DFT results

r2SCAN run on GdZnIn in P6₃/mmc, (0001) facet finished: surface formation energy = 1.07 J/m²
r2SCAN+rVV10 run on CaRh₂O₄ in Pnma, (302) facet finished: surface formation energy = 2.12 J/m²
HSE06 run on LaIrO3 in Pnma finished: calculated band gap = 2.30 eV
r2SCAN run on PbTh₂N₂ in I4/mmm finished: shear modulus μ = 34 GPa, modulus of elasticity in tension = 84 GPa
r2SCAN run on GdNi₃ in R3̄m (remark: not an altermagnet) finished: spin polarisation of the current along its most favourable direction = 0.00 %, largest altermagnetic band splitting = 0.00 eV, average AM spin splitting = 0.000 eV
r2SCAN run on Ti₃GeN₂ in P6₃/mmc finished: shear modulus μ = 124.6 GPa, modulus of elasticity in tension = 312 GPa
r2SCAN run on La₃MnFeSe₇ in P6₃ finished: density = 5.79 g/cc, energy above the convex hull of competing phases = -1 meV atom⁻¹, energy of cohesion = 4.83 eV atom⁻¹
r2SCAN run on half-Heusler LiCaP finished: shear modulus μ = 21 GPa, modulus of elasticity in tension = 54 GPa
r2SCAN run on Cu₄ZrSe₄ in P2/m finished: atomic volume = 19.2 Å3/atom
r2SCAN run on C14 ScFe₂ finished: density = 5.93 g/cc, energy above the convex hull of competing phases = 18 meV atom⁻¹, energy of cohesion = 4.60 eV atom⁻¹, density of states at the Fermi level = 0.69 per eV per atom
r2SCAN run on K₄Zr₅O₁₂ in P3̄m1 finished: atomic volume = 14.7 Å3/atom [experiment: volume 14.58 Å³/atom (diffraction)]
r2SCAN+U run on Cu₃MgV₄O₁₄ in P1 finished: calculated band gap = 1.36 eV